Simulation summary

Task: estimate the DFT-PBEsol result for Cu substituting for Ni in L10 NiFe [P4/mmm] (6.25% Cu).
Answer: a 2.468 Å, lattice constant c 3.548 Å, mean dopant–neighbour distance over the 12 closest atoms 2.494 Å and ΔV/V (per-atom volumes) 0.394 %

Q: What does PBE+D3(BJ) give for As substituting for S (site 3 of 6) in W2SnS6 [P3m1] (1 in 24)?
A: The a is 3.304 Å, the lattice constant c is 17.76 Å, the mean dopant–neighbour distance over the 3 closest atoms is 2.574 Å and the ΔV/V (per-atom volumes) is -0.675 %.

Task: estimate the DFT-PBEsol result for GeSc2Te4 [I-4m2].
Answer: a 5.826 Å, lattice constant c 11.52 Å, density ρ 5.714 g/cm^3, average nearest-neighbour interatomic distance 2.881 Å and shortest nearest-neighbor distance 2.849 Å

Q: What does DFT-r2SCAN give for CoNiCuAl3 [Amm2]?
A: The a is 2.846 Å, the lattice constant b is 4.083 Å, the lattice constant c is 12.31 Å, the density ρ is 6.086 g/cm^3, the average nearest-neighbour interatomic distance is 2.464 Å and the shortest nearest-neighbor distance is 2.456 Å.

Q: What does DFT-PBE give for Fe substituting for Co (Fe_Co) in Ta2Co [I4/mcm] (biaxial ε∥ = -1% on (001), 12.5% Fe)?
A: The a is 6.065 Å, the lattice constant c is 5.028 Å, the mean dopant–neighbour distance over the 10 closest atoms is 2.580 Å and the ΔV/V (per-atom volumes) is 0.256 %.

Task: estimate the PBE+D3(BJ) result for Cl substituting for Se in Mo2S3Se [P-3m1] (1 in 6).
Answer: a 3.171 Å, lattice constant c 24.41 Å, mean dopant–neighbour distance over the 3 closest atoms 2.483 Å and ΔV/V (per-atom volumes) -0.699 %

Task: estimate the DFT-PBE result for Nb16As11P4Se [C2].
Answer: a 10.91 Å, lattice constant b 11.68 Å and lattice constant c 9.734 Å

Q: What does DFT-r2SCAN give for Zr substituting for vanadium (Zr_V) in TaVC [P-3m1] (1/8 substitution)?
A: The a is 3.041 Å, the lattice constant c is 9.581 Å, the mean dopant–neighbour distance over the 3 closest atoms is 2.232 Å and the ΔV/V (per-atom volumes) is 3.022 %.

Q: What does DFT-PBE give for hafnon (hafnium silicate)?
A: The a is 6.646 Å, the lattice constant c is 6.014 Å, the density ρ is 6.766 g/cm^3, the average nearest-neighbour interatomic distance is 1.722 Å and the average nearest-neighbor distance around Si (CN = 4) is 1.638 Å.
Experiment gives HfSiO4 (I41/amd) a = 6.572, c = 5.963 Å (hafnon (zircon type), synthetic) and a density of 6.97 g/cm³ (hafnon, calculated from X-ray cell, synthetic).

Task: estimate the DFT-PBE result for ZrWN2O2 [Pc].
Answer: a 5.082 Å, lattice constant b 5.103 Å, lattice constant c 5.287 Å, density ρ 8.221 g/cm^3, average nearest-neighbour interatomic distance 1.980 Å and interaxial angle β in the conventional cell 99.08 degrees

Q: What does DFT-PBE give for VTaC2 [R-3m]?
A: The a is 3.076 Å, the lattice constant c is 14.87 Å, the density ρ is 10.46 g/cm^3, the average nearest-neighbour interatomic distance is 2.149 Å and the shortest nearest-neighbor distance is 2.132 Å.

Q: What does DFT-r2SCAN give for B substituting for C (B_C) (next to 3 Si and 1 Ta) in TaWSi2C4 [P3m1] (1/16 substitution)?
A: The a is 3.191 Å, the lattice constant c is 10.94 Å, the mean dopant–neighbour distance over the 4 closest atoms is 2.027 Å and the ΔV/V (per-atom volumes) is 1.038 %.

Task: estimate the rev-vdW-DF2 result for Br substituting for S (Br_S) in NbWS2Se2 [P-6m2] (1/8 substitution).
Answer: a 3.309 Å, lattice constant c 12.60 Å, mean dopant–neighbour distance over the 3 closest atoms 2.641 Å and ΔV/V (per-atom volumes) 0.185 %

Q: What does DFT-PBE give for AlGaPSb [Pm]?
A: The a is 7.173 Å, the lattice constant b is 4.147 Å, the lattice constant c is 7.206 Å, the density ρ is 4.094 g/cm^3, the average nearest-neighbour interatomic distance is 2.466 Å and the interaxial angle β in the conventional cell is 109.3 degrees.

Task: estimate the DFT-PBE result for Cr3S4-type FeTi2S4.
Answer: a 12.86 Å, lattice constant b 3.365 Å, lattice constant c 5.910 Å, density ρ 4.072 g/cm^3, average nearest-neighbour interatomic distance 2.388 Å and interaxial angle β in the conventional cell 116.8 degrees
When it is measured, a = 5.95, b = 3.421, c = 11.497 Å (monoclinic Cr3S4-type, 300 K, I12/m1 setting, powder X-ray diffraction, on the paper's own axes) and the density is 3.95 g/cm³ (heideite).

Q: What does DFT-PBE give for N substituting for C (site 1 of 2) in 4H-SiC [P63mc] (1 in 16)?
A: The a is 3.092 Å, the lattice constant c is 10.09 Å, the mean dopant–neighbour distance over the 4 closest atoms is 1.930 Å and the ΔV/V (per-atom volumes) is -0.510 %.

Task: estimate the DFT-PBEsol result for Co2Sb [P4/nmm].
Answer: a 3.715 Å and lattice constant c 6.004 Å

Task: estimate the DFT-PBE result for Cd5Se4S [F222].
Answer: a 6.148 Å, lattice constant b 6.150 Å, lattice constant c 30.72 Å, density ρ 5.205 g/cm^3, average nearest-neighbour interatomic distance 2.653 Å and average nearest-neighbor distance around S (CN = 4) 2.593 Å

Task: estimate the DFT-PBE result for lead fluoride [Fm-3m].
Answer: a 5.995 Å, density ρ 7.560 g/cm^3, average nearest-neighbour interatomic distance 2.596 Å and shortest nearest-neighbor distance 2.596 Å
As measured, it has a = 5.93 Å (CaF2 type (C1), phase stable above 200 C) and a density of 7.79 g/cm³ (fluorite, single crystal, 300 K, X-ray density).

Q: What does DFT-PBEsol give for Rb2CrF6 [Fm-3m]?
A: The a is 8.468 Å, the density ρ is 3.685 g/cm^3, the average nearest-neighbour interatomic distance is 2.092 Å and the average nearest-neighbor distance around Rb (CN = 12) is 3.008 Å.
As measured, it has a = 8.51 Å (cubic).

Q: What does DFT-r2SCAN give for a Hg substitutional (Hg_In) in hcp indium [P63/mmc] (1/36 substitution)?
A: The a is 3.325 Å, the lattice constant c is 5.510 Å, the mean dopant–neighbour distance over the 12 closest atoms is 3.328 Å and the ΔV/V (per-atom volumes) is -0.166 %.

Task: estimate the DFT-PBEsol result for InGaNAs [R3m].
Answer: a 3.754 Å and lattice constant c 18.51 Å

Task: estimate the DFT-PBEsol result for Ca6As2Cl3Br3 [P-4m2].
Answer: a 5.775 Å, lattice constant c 11.53 Å, density ρ 3.179 g/cm^3, average nearest-neighbour interatomic distance 2.849 Å and average nearest-neighbor distance around Cl (CN = 4) 2.858 Å

Task: estimate the DFT-PBE result for Br substituting for Te (Br_Te) (next to 2 Na and 4 Sc) in NaLiSc2Te4 [P4/mmm] (12.5% Br-doped).
Answer: a 6.045 Å, lattice constant c 5.791 Å, mean dopant–neighbour distance over the 6 closest atoms 3.026 Å and ΔV/V (per-atom volumes) -0.664 %

Task: estimate the DFT-PBEsol result for a (001) slab of hafnium carbide (ca. 12 Å thick).
Answer: a 3.264 Å, average nearest-neighbour interatomic distance 2.266 Å and thickness between the outermost atoms 9.252 Å

Task: estimate the DFT-r2SCAN result for chlorargyrite (silver chloride).
Answer: a 5.545 Å, density ρ 5.583 g/cm^3, average nearest-neighbour interatomic distance 2.773 Å and shortest nearest-neighbor distance 2.773 Å
In the lab, it shows a = 5.558 Å (rock salt) and a density of 5.56 g/cm³ (face centered cubic).

Task: estimate the DFT-PBE result for Fe substituting for Ti (Fe_Ti) (site 3 of 3) in Ba2SrTi3O9 [Cm] (1/6 substitution).
Answer: a 9.905 Å, lattice constant b 5.624 Å, lattice constant c 6.970 Å, mean dopant–neighbour distance over the 3 closest atoms 1.867 Å and ΔV/V (per-atom volumes) -0.531 %

Q: What does DFT-PBEsol give for H substituting for O (site 3 of 6) in MgZnO2 [Cm] (1 in 18)?
A: The a is 11.84 Å, the lattice constant b is 3.269 Å, the lattice constant c is 7.664 Å, the mean dopant–neighbour distance over the 4 closest atoms is 2.087 Å and the ΔV/V (per-atom volumes) is 1.012 %.

Task: estimate the DFT-PBEsol result for In5P3As2 [Cm].
Answer: a 13.98 Å, lattice constant b 4.219 Å, lattice constant c 10.32 Å and interaxial angle β in the conventional cell 119.6 degrees

Q: What does r²SCAN+D3(BJ) give for TiPt3SSe7 [Pm]?
A: The a is 6.246 Å, the lattice constant b is 3.652 Å, the lattice constant c is 11.25 Å and the interaxial angle β in the conventional cell is 90.39 degrees.

Q: What does DFT-PBEsol give for HfZr5N6 [C2/m]?
A: The a is 16.70 Å, the lattice constant b is 3.213 Å and the lattice constant c is 5.563 Å.

Q: What does DFT-PBE give for GaAl3In2N6 [P3m1]?
A: The a is 3.281 Å and the lattice constant c is 16.15 Å.